Compound; Symmetry; System; Functional; Remark; Result; lab value
beta-Ga2O3; C2/m; (100) surface, 6.0 Å film; HSE06@PBE; -; IP 8.4 eV; -
ordered Ge1.5Si1.5N4; R3; point defect C_N (next to 3 Si), site fraction 1/16; r²SCAN; -; "length of lattice vector a 9.450 angstrom; lattice parameter c 5.715 angstrom; mean distance between the dopant and its 3 nearest neighbours 1.869 angstrom; volume change per atom 1.255 %"; -
Ge2SeTe; Cm; (010) surface, 10.1 Å film; LDA; -; electron affinity 4.4 eV; -
CoAgAl2; -; (110) film, about 8 Å thick (on the ordered crystal's own axes); PBE; -; "N(E) within ~0.2 eV of EF 0.484 states/eV per atom; largest local spin magnetic moment μ_spin 0.000 Bohr magnetons"; -
A15 Nb3Au; -; -; PBE; -; calculated electronic band gap 0.0 eV; band gap 0 eV (A15, a metal, no gap)
ZrSnSSe3; P3m1; point defect P_S, site fraction 1/4; LDA; -; ΔE_sub 2.3 eV; -
CoFe; P2/c; -; r²SCAN; -; calculated electronic band gap 0.0 eV; CoFe (phase not stated): band gap 0 eV (metallic, no gap)
fcc gold(111); -; 11.8 Å thick layer; r²SCAN+D3(BJ); -; work function Φ 5.1 eV; work function 5.31 eV ((111) face)
La2GaAl2As; Imm2; -; PBEsol; -; "length of lattice vector a 4.329 angstrom; unit cell dimension b 4.342 angstrom; lattice parameter c 14.70 angstrom; ρ_calc 5.727 g/cm³; nearest-neighbor distance averaged over all atoms 2.722 angstrom; shortest interatomic contact 2.443 angstrom"; -
MnP-type nickel monosilicide(001); Pnma; 14.0 Å thick layer; PBEsol; -; N(E) within ~0.2 eV of EF 0.429 states/eV per atom; -
K2Be2AsP; P-6m2; point defect Ge_As, site fraction 1/4; PBE; doubtful: it includes the strain energy of another functional's geometry; ΔE_sub 2.0 eV; -
Hf2TiC3(110); I4/mmm; 11.3 Å thick layer; r²SCAN; -; E_surf 1.8 J/m²; -
manganese diboride (MnB2); P6/mmm; neutral point defect H_i, 24-site supercell, μ_B at the B-rich limit; revTPSS; doubtful: it includes the strain energy of another functional's geometry; defect formation energy 2.4 eV; -
bcc elemental tantalum(001); -; 21.3 Å thick layer; PBE; doubtful: it includes the strain energy of another functional's geometry; E_surf 2.5 J/m²; Ta (bcc, Im-3m): mean surface energy 2.9 J/m² (best value, extrapolated to 0 K)
CoWP(001); Pnma; 13.5 Å thick layer; PBEsol; -; work function Φ 4.4 eV; -
TlIn; R-3m; (10-10) surface, 7.0 Å film; PET-MAD-S 1.6 (machine-learned potential); -; E_surf 0.3 J/m²; -
C49 hafnium disilicide; -; -; PBEsol; -; E_form -0.7 eV atom⁻¹; -
Ga2CS; R3m; (11-20) surface, 10.5 Å film; HSE06; -; IP 5.5 eV; -
β-tritin tetranitride; P6_3/m; -; PET-OMat-S+D3(BJ) (machine-learned potential); -; cell volume per atom 17 Å³ per atom; -
ordered Mg0.75Zn0.25O; Cmmm; -; PBEsol; -; "average electronic part of the relative permittivity 3.592; directionally averaged long-wavelength refractive index 1.895"; -
NbW2MoS8; Cm; point defect P_S (site 6 of 8), with 12.5% phosphorus; r²SCAN+D3(BJ); -; "length of lattice vector a 24.50 angstrom; unit cell dimension b 3.227 angstrom; lattice parameter c 5.608 angstrom; mean distance between the dopant and its 3 nearest neighbours 2.405 angstrom; volume change per atom -0.652 %"; -
HfZr3Pt4Ge4; P-43m; -; PBEsol; -; "harmonic mean of the directional hole effective masses 0.386 m₀; isotropic shear modulus μ (Hill approximation) 65.44 GPa; VRH-averaged elastic modulus E 172.8 GPa; maximum zone-centre vibrational frequency of the computational cell 242.1 cm⁻¹; alloy formation enthalpy from the F-43m parent compounds ZrPtGe and HfPtGe -0.276 meV/atom; ν_VRH 0.321"; -
TiCrSe2; P-3m1; -; PET-OMat-S (machine-learned potential); -; "single-crystal elastic constant C44 69.18 GPa; ν_VRH 0.235; polycrystalline longitudinal elastic wave velocity vl 4.726 km/s; polycrystalline transverse sound velocity 2.783 km/s; Debye temperature from elastic constants 350.7 K"; -
Nb2WMo; Pmm2; Pb substituting for Nb (site 2 of 4), 6.25% Pb; PBE; -; N(E) within ~0.4 eV of EF 0.661 states/eV per atom; -